Crystal	Space group	Case	Functional	Result	experimental value
YGe$_3$	No. 63	(001)-plane biaxial strain: -2%	GGA-PBEsol	DOS near E$_F$ (about ±0.2 eV) 0.310 states/eV per atom; strain energy E$_s$ 7.335 meV/atom; average in-plane stress (σ$_{xx}$ + σ$_{yy}$)/2 (tensile > 0) -3.061 GPa	-
K$_2$NaV$_3$F$_{12}$	No. 166	-	PBE+U	unit-cell parameter a 7.616 Å; c-axis lattice parameter 17.77 Å	-
ZrSnO$_4$	No. 65	(010)-plane biaxial strain: -1%	GGA-PBEsol	largest Sn–ligand distance in the first coordination shell 2.078 Å	-
Y$_3$InN$_4$	No. 166	-	SevenNet-0 (machine-learned potential)	bulk modulus K 140 GPa	-
Ir2PtNiSi4	Pm	-	GGA-PBE	V/N 14.3 Å³/atom	-
fcc copper	-	-	GGA-PBE	V/N 12.1 Å³/atom	volume 11.50 Å³/atom (diffraction)
RuO4	C2/c	at 6 GPa	r²SCAN+rVV10	hole effective mass m$_h$* harmonically averaged over directions 1.525 m_0	-
HfNbN$_2$	No. 12	in the HfZrN$_2$ lattice	WC	DOS near E$_F$ (about ±0.2 eV) 0.228 states/eV per atom	-
Zr4S5Se3	-	sheet	GGA-PBEsol	EA 5.30 eV	-
Bi$_4$SSe$_3$I$_4$	No. 6	-	PET-MAD-S 1.6+D3(BJ) (machine-learned potential)	minimum optical phonon frequency ω$_{min}$ at the Γ point (imaginary modes negative) 24.91 1/cm	-
Ca$_2$NI	No. 166	uniaxial strain ∥ [11$\bar{2}$0]: -3%, transverse dimensions constant	HSE06@PBE	calculated smallest valence-to-conduction band gap at the same k-point 3.481 eV	-
Nb$_3$CrO$_8$	No. 71	-	LDA	DOS near E$_F$ (about ±0.4 eV) 0.372 states/eV per atom; spin polarisation of the electronic states near the Fermi level -30.19 %; maximum spin magnetic moment on a single atom 2.533 Bohr magnetons	-